Task: estimate the GGA-PBE result for BaCaGa4P4 (space group P-3m1).
Answer: volume 22.8 Å³/atom

Q: What does r²SCAN give for tetragonal Ti2HfCN2 (space group #139)?
A: The formation energy is -1.61 eV/atom.

Task: estimate the GGA-PBE result for tetragonal ordered Hf0.5Zr0.25Ti0.25O2 (space group #82).
Answer: lattice constant a 5.048 Å and lattice constant c 10.49 Å

Task: estimate the r²SCAN+D3(BJ) result for a nanosheet of CdI2-type magnesium iodide (number of layers: 4).
Answer: cleavage energy 0.20 J/m2

Q: What does GGA-PBEsol give for a neutral N vacancy (VN) (next to 1 In and 5 Sc) in monoclinic Sc5InN6 (space group #12) (pure-element reservoirs, 24-atom supercell)?
A: The formation energy is 2.92 eV.

Q: What does HSE06@PBE give for a sheet of ZrSn2S6 (space group C2/m) (2 layers)?
A: The ionization energy is 7.21 eV.

Task: estimate the MACE-MPA-0 (machine-learned potential) result for monoclinic LuSc5Ta2O14 (space group #5).
Answer: bulk modulus 148 GPa

Q: What does Stillinger-Weber (force field) give for Cd2Zn2Se3Te (space group Cm) (remark: without LO-TO splitting)?
A: The highest zone-center phonon frequency is 307 cm-1.

Q: What does GGA-PBEsol give for marcasite-type nickel diarsenide?
A: The density of states within about 0.2 eV of the Fermi level is 0.411 states/eV per atom.

Q: What does HSE give for a nanosheet of monoclinic TiSn3S7Se (space group #8) (number of layers: 2)?
A: The ionization energy is 7.05 eV.

Task: estimate the r²SCAN+rVV10 result for a sheet of r-BN (space group R3m) (2 layers).
Answer: theoretical smallest direct gap 5.238 eV
When BN (hexagonal (layered), P63/mmc) is measured, the smallest direct gap is 6.42 eV (film, 300 K, photocurrent excitation spectroscopy).

Task: estimate the GGA-PBE result for trigonal ordered In0.5Ga0.5Sb (space group #156).
Answer: lattice constant a 4.533 Å and lattice constant c 7.476 Å

Q: What does PET-OMat-S (machine-learned potential) give for Ga on the Pt site (GaPt) in trigonal Pt3TeSe5 (space group #157) (substituted fraction x = 1/9) (remark: doubtful: it includes the strain energy of another functional's geometry)?
A: The substitution energy is 0.26 eV.

Q: What does BLYP give for trigonal ZrAlN2 (space group #164)?
A: The density of states within about 0.2 eV of the Fermi level is 0.254 states/eV per atom and the mean Fermi velocity is 6.742 10⁵ m/s.

Task: estimate the PET-OMat-S (machine-learned potential) result for the (110) surface of AlSb (space group F-43m) (19.6 Å film).
Answer: surface energy 0.54 J/m2

Q: What does GGA-PBEsol give for Cu on the Fe site (CuFe) in a sheet of FeCoTe2 (biaxial strain ε∥ = +0.75%, Cu doping level 11.1%) (remark: doubtful: the cells may be in different spin or electronic states, so their differences needn't come from the stated change)?
A: The density of states within about 0.4 eV of the Fermi level is 0.975 states/eV per atom, the spin polarisation near the Fermi level is 9.58 %, the net spin moment of the cell is 4.09 μB and the largest spin moment on one atom is 1.671 μB.

Task: estimate the PW91 result for neutral Cu in an interstitial position (Cu_i) in rhombohedral aluminum carbide (28-atom supercell).
Answer: theoretical gap between filled and empty levels 0.000 eV

Q: What does LDA give for the (010) surface of Sn3SeTe2 (space group C2/m) (13.1 Å film)?
A: The electron affinity is 4.28 eV.

Q: What does PW91 give for Hf2TiC3 (space group P2/m)?
A: The density of states within about 0.4 eV of the Fermi level is 0.149 states/eV per atom.

Q: What does GGA-PBEsol give for the (100) surface of HfTiO4 (space group C2) (9.7 Å film)?
A: The ionization energy is 7.66 eV.

Task: estimate the PW91 result for the (110) surface of niobium (Nb) (18.7 Å slab) (remark: doubtful: it includes the strain energy of another functional's geometry).
Answer: surface energy 2.03 J/m2
Experimentally, Nb (Im-3m) has a mean surface energy of 2.1 J/m² (high temperature, printed temperature unit doubtful).

Q: What does r²SCAN+rVV10 give for MgZnO2 (space group Pmc21)?
A: The volume is 11.7 Å³/atom.

Task: estimate the GGA-PBEsol result for the (110) surface of orthorhombic TiCrH (space group #38) (8.7 Å slab) (remark: doubtful).
Answer: surface energy 2.54 J/m2

Task: estimate the SevenNet-l3i5 (machine-learned potential) result for a neutral Zn vacancy (VZn) in trigonal Mn2ZnTe3 (space group #164) (pure-element reservoirs, 24-atom supercell).
Answer: formation energy -0.20 eV